First-principles data

Compound & Symmetry & Case & Functional & Remark & Result & measured \\
\hline
ZrNb$_3$Ru & R3m & - & PET-OMAD-S (machine-learned potential) & - & transverse sound velocity v$_t$ of the polycrystalline aggregate 2.491 km/s; Debye temperature from elastic constants 323.1 K & - \\
Mo$_8$Cr & I4/mmm & - & r2SCAN meta-GGA & - & a-axis lattice constant 9.357 Å; lattice constant c 3.125 Å; D$_{calc}$ 9.950 g/cc; mean NN distance 2.679 Å; shortest nearest-neighbor distance 2.669 Å & - \\
LaY$_2$ScIn$_4$ & R-3m & - & PET-OMAD-S (machine-learned potential) & - & second-order elastic constant C$_{44}$ 14.60 GPa; VRH Poisson's ratio 0.396; longitudinal acoustic velocity (polycrystalline average) 3.383 km/s; transverse sound velocity v$_t$ of the polycrystalline aggregate 1.403 km/s; Debye temperature from elastic constants 160.4 K & - \\
Pb$_2$SSe(101) surface & P4/nmm & 12.3 Å thick layer & r2SCAN meta-GGA & - & calculated band gap 1.00 eV & bulk PbS0.5Se0.5 (alloy, Fm-3m): band gap = 0.33 eV (300 K) \\
RbKTl2Cl4 & P2/m & neutral K-on-Rb antisite, 32-atom cell & HSE06 hybrid DFT & - & average outward relaxation of the first-neighbor shell around the defect -0.081 Å; maximum host-atom displacement Δr$_{max}$ 0.088 Å & - \\
Sr$_2$Ag(101) surface & I4/mcm & 15.8 Å thick layer & v2-sregTM & doubtful & electronic density of states near the Fermi level (within about 0.2 eV) 0.824 states/eV per atom & - \\
Ta$_{11}$Ru(001) surface & Immm & 13.7 Å thick layer & HSE06 hybrid DFT & - & electronic density of states near the Fermi level (within about 0.2 eV) 0.809 states/eV per atom & - \\
Zr$_3$CoNi$_2$Al$_3$ & P-62m & - & vdW-DF3-opt2 & - & calculated band gap 0.00 eV & - \\
RuZn4 & I4/m & Al substituting for Zn, 1 in 20 & BEEF-vdW & doubtful: it includes the strain energy of another functional's geometry & ΔE$_{sub}$ -0.64 eV & - \\
Fe$_3$Co$_2$Pt$_3$Ni$_4$ & Pm & neutral vacant platinum site (Va$_{\mathrm{Pt}}$) (next to 3 Co, 4 Fe, 1 Ni and 4 Pt), 24-atom supercell & DFT (PBEsol) & - & average outward relaxation of the first-neighbor shell around the defect -0.066 Å; maximum host-atom displacement Δr$_{max}$ 0.110 Å & - \\
Y$_2$AgSe(110) surface & Cmcm & 7.8 Å thick layer & PET-OMAD-S (machine-learned potential) & - & surface energy γ 1.09 J m-2 & - \\
Sc5TiAs6 & C2/m & (010) surface, 5.7 Å film & r2SCAN meta-GGA & - & electronic density of states near the Fermi level (within about 0.2 eV) 0.530 states/eV per atom & - \\
Y2Se3 & C2/m & neutral Y vacancy (site 1 of 3), 30-atom cell & WC & - & calculated largest energy gap near the Fermi level 1.376 eV; calculated ε(lowest unoccupied) − ε(highest occupied) 0.000 eV & - \\
ScAgF$_4$(010) surface & P2$_1$/c & 5.2 Å thick layer & HISS & - & calculated band gap 6.11 eV & - \\
LaAgSeTe & P2$_1$/c & substitutional cobalt on the silver site (Co$_{\mathrm{Ag}}$), with 12.5% cobalt & HSE06 hybrid DFT & - & calculated largest energy gap near the Fermi level 1.087 eV; calculated ε(lowest unoccupied) − ε(highest occupied) 1.087 eV; cell spin magnetic moment 2 μB; maximum spin magnetic moment on a single atom 1.945 μB & - \\
CaScZnGa(110) surface & F-43m & 4.9 Å thick layer & HSE06 hybrid DFT & - & electronic density of states near the Fermi level (within about 0.2 eV) 0.525 states/eV per atom & - \\